Task: estimate the v2-sregTM result for MgAl2Se4 in I-4 (remark: doubtful).
Answer: hole mass (harmonic mean over directions) 1.358 m_e

Task: estimate the optB88-vdW result for ordered Zr1.5Ti1.5Sn in P-6m2 ((1,1) superlattice) (remark: doubtful: it includes the strain energy of another functional's geometry).
Answer: formation energy -0.3 eV/atom

Task: estimate the r2SCAN meta-GGA result for Nb2Mo5W5 in P2/c (2 + 2 superlattice).
Answer: mean distance from W to its 8 nearest neighbours 2.754 Å and mean distance from Mo to its 8 nearest neighbours 2.749 Å

Task: estimate the rSCAN result for HfTiGe (hafnium titanium germanide) in P4/nmm.
Answer: theoretical band gap 0.0 eV

In the lab, MoN (P63mc) shows a volume of 10.01 Å³/atom (diffraction).
Q: What does PET-MAD-S 1.6 (machine-learned potential) give for WC-type MoN in P-6m2?
A: The volume is 10 Å³/atom.

In the lab, MnCo2Ge (Fm-3m) shows a saturation moment per atom of 1.25 μB (polycrystal, 4.2 K, magnetisation at 70 kOe).
Task: estimate the PBEsol+SOC result for MnCo2Ge in Fm-3m.
Answer: net magnetic moment 1.2 μB/atom

Q: What does GGA-PBEsol give for Cs2Cu2SSe in Amm2 (remark: doubtful)?
A: The hole mass (harmonic mean over directions) is 0.515 m_e.

Q: What does DD-r2SCANH give for ordered Al0.5Ga0.5N in R3m ((1,1) superlattice)?
A: The theoretical band gap is 4.6 eV.